How well do first-principles methods describe Tl4GeS4 (Cc)?

Volume: experiment: 27.51 Å³/atom (diffraction) | calculated: r2SCAN+rVV10 27.3 Å³/atom; r2SCAN 28.7 Å³/atom